{"compound": "In₂AlBSb₄", "space_group": "Pmm2", "system": "Zn replacing In (Zn_In), on 1 of 8 sublattice sites", "method": "DFT-HSE06", "computed largest gap near EF [eV]": 0.222, "computed HOMO-LUMO gap [eV]": 0.000}
{"compound": "Mg₃Hf₂", "space_group": "R3̄m", "method": "DFT-r2SCAN", "a-axis lattice constant [Å]": 3.194, "length of lattice vector c [Å]": 38.45}
{"compound": "ZnV₂O₄", "space_group": "R3m", "system": "neutral vanadium on the Zn site (6-fold site), 28-site supercell, all Δμ = 0 relative to the elemental phases", "method": "DFT-r2SCAN", "remark": "doubtful: the run may have ended in a false, metastable or unconverged electronic or spin state", "energy of formation [eV]": -1.92}
{"compound": "ScGe2", "space_group": "C2/c", "method": "optB88-vdW", "DOS near EF (about ±0.4 eV) [states/eV per atom]": 0.426}
{"compound": "AgSe₂O₅", "space_group": "P1̄", "system": "neutral interstitial Cu (Cuᵢ), 32-atom host supercell", "method": "sX-LDA", "remark": "doubtful: a label or description may not fit the structure that was computed", "computed largest gap near EF [eV]": 1.779, "computed HOMO-LUMO gap [eV]": 1.235, "total spin moment ms of the cell [Bohr magnetons]": 0.998, "largest local spin magnetic moment μ_spin [Bohr magnetons]": 0.837}
{"compound": "SrTiO₃", "space_group": "P2₁/m", "experimental value": "SrTiO3 (Pm-3m): volume 11.91 Å³/atom (diffraction)", "method": "DFT-PBEsol", "V/N [Å^3/atom]": 16.2}
{"compound": "KAuTe2", "space_group": "P4/mbm", "system": "(100) surface, 8.0 Å film", "method": "SCAN+rVV10", "computed min. direct gap [eV]": 1.381}
{"compound": "SrPbZr₃O₈", "space_group": "Cm", "method": "vdW-DF3-opt1", "excess enthalpy over a mechanical mixture of C2/m Sr₂Zr₃O₈ and C2/m Pb₂Zr₃O₈ [meV/atom]": -0.836}
{"compound": "In₈P₄As₃Sb", "space_group": "P3m1", "method": "mBEEF", "computed HOMO-LUMO gap [eV]": 0.000}
{"compound": "Nb2O5", "space_group": "C2/m", "experimental value": "Nb2O5 (phase not stated): formation enthalpy -1900.8 kJ/mol (298 K)", "method": "OFR2", "remark": "doubtful: it relaxed to a cell whose proportions differ from the given one's by over 8%", "formation energy from the elements [eV per atom]": -2.64}
{"compound": "AgCuF₃", "space_group": "Pnma", "system": "(100) face, film thickness 11.1 Å", "method": "HISS", "largest local spin magnetic moment μ_spin [Bohr magnetons]": 0.871}
{"compound": "Pt₅NiGe₄", "space_group": "Amm2", "system": "(010) face, film thickness 6.9 Å", "method": "DFT-PBEsol", "surface energy per unit area [J/m2]": 1.30}
{"compound": "B2 TiRu", "space_group": "Pm-3m", "system": "Y substituting for Ti, 1 in 16", "method": "DFT-HSE06", "DOS near EF (about ±0.4 eV) [states/eV per atom]": 0.159}
{"compound": "YSc₂CuAl₃Ge₂", "space_group": "Amm2", "system": "(010) face, film thickness 11.8 Å", "method": "v2-sregTM", "DOS near EF (about ±0.2 eV) [states/eV per atom]": 0.473}
{"compound": "ordered InAs₀.₈₇₅Sb₀.₁₂₅", "space_group": "R3", "system": "N replacing As (N_As) (site 2 of 3), on 1 of 14 sublattice sites", "method": "DFT-HSE06", "computed HOMO-LUMO gap [eV]": 0.031}
{"compound": "TiRuO3", "space_group": "P21/m", "system": "Pt substituting for Ti, 1 in 8", "method": "r2SCAN+D3(BJ)", "total spin moment ms of the cell [Bohr magnetons]": 2, "largest local spin magnetic moment μ_spin [Bohr magnetons]": 0.817}
{"compound": "YCu₂AlGa", "space_group": "Fmm2", "method": "MS0", "DOS near EF (about ±0.4 eV) [states/eV per atom]": 0.449}
{"compound": "La₄Ir₂Rh", "space_group": "C2/m", "system": "(110) face, film thickness 12.2 Å", "method": "DFT-PBEsol", "surface energy per unit area [J/m2]": 1.07}
{"compound": "PdZrAs₂", "space_group": "P4/nmm", "system": "(101) face, film thickness 14.2 Å", "method": "r2SCAN+SOC", "WF [eV]": 4.85}
{"compound": "CrB-type MoB", "system": "(100) face, film thickness 9.4 Å", "method": "PET-OMat-S (machine-learned potential)", "surface energy per unit area [J/m2]": 3.44}
{"compound": "Mo₂Co₃Si₄", "space_group": "Imm2", "method": "DFT-PBEsol", "formation energy from the elements [eV per atom]": -0.42}
{"compound": "Cd₃SeTe₂", "space_group": "Cm", "system": "As replacing Te (As_Te) (site 3 of 4), on 1 of 12 sublattice sites", "method": "DFT-HSE06", "substitution energy E_sub [eV]": 1.99}
{"compound": "VPt₃Zn₂", "system": "(110) film, t_film ≈ 8 Å, surface ∥ parent {110}_tet, Ni replacing the outermost Pt", "method": "DFT-r2SCAN", "magnetic moment [Bohr magnetons per atom]": 0.38}
{"compound": "LaNi₂SbN", "space_group": "Cmcm", "system": "(100) face, film thickness 5.6 Å", "method": "DFT-PBEsol", "surface energy per unit area [J/m2]": 1.48}
{"compound": "TaMo₂Se₆", "space_group": "Cm", "system": "sheet, 1L", "method": "HSE06+D3(BJ)", "computed VBM–CBM gap [eV]": 0.00}
{"compound": "Na₂AuSn₃", "space_group": "P6₃/mmc", "system": "Cd replacing Na (Cd_Na) (6-fold site), on 1 of 8 sublattice sites", "method": "DFT-HSE06", "computed HOMO-LUMO gap [eV]": 0.000}
{"compound": "ordered Rb₀.₂Na₀.₈I", "space_group": "C2/m", "system": "neutral Na self-interstitial (Naᵢ), 30-site supercell, all Δμ = 0 relative to the elemental phases", "method": "MACE-MPA-0 (machine-learned potential)", "energy of formation [eV]": 0.13}
{"compound": "AlBN₂", "space_group": "P3m1", "system": "Be replacing B (Be_B), on 1 of 9 sublattice sites", "method": "DFT-r2SCAN", "a-axis lattice constant [Å]": 2.871, "length of lattice vector c [Å]": 4.666, "mean nearest-neighbor distance dNN of the dopant site [Å]": 1.623, "relative change in volume per atom [%]": 1.376}
{"compound": "W₅MoN₆", "space_group": "P3m1", "system": "neutral vacant W site (Va_W) (site 5 of 5), 48-site supercell, all Δμ = 0 relative to the elemental phases", "method": "DFT-HSE06", "remark": "doubtful: it includes the strain energy of another functional's geometry", "energy of formation [eV]": 1.24}
{"compound": "V₄SiSb₂", "space_group": "I4/mcm", "system": "(101) face, film thickness 10.5 Å", "method": "r2SCAN+D3(BJ)", "WF [eV]": 4.29}
{"compound": "Cu₂Ge₃O₈", "space_group": "C2/m", "method": "DFT-PBEsol", "remark": "not the ground state", "V/N [Å^3/atom]": 10.4}
{"compound": "α-Cs2CdI4", "space_group": "P21/m", "system": "neutral I vacancy (3-fold site), 28-atom cell", "method": "DD-r2SCANH", "computed HOMO-LUMO gap [eV]": 2.704, "total spin moment ms of the cell [Bohr magnetons]": 1, "largest local spin magnetic moment μ_spin [Bohr magnetons]": 0.237}